C26H12F2N2O4 (P21/c): theory against experiment

### Volume
| source | value | notes |
|---|---|---|
| r2SCAN+D3(BJ) | 10.06 Å³/atom | calculated |
| r2SCAN+D3(BJ)-ATM | 10.18 Å³/atom | calculated |
| HSE06+D3 | 10.35 Å³/atom | calculated |
| measured | 10.64 Å³/atom | 295 K, diffraction |